How well do first-principles methods describe BaTm2Se4 (Pnma)?

Volume. Calculations give 27.72 Å³/atom with r2SCAN+rVV10 and 28.17 Å³/atom with r2SCAN. Experiment gives 27.75 Å³/atom (110 K, diffraction).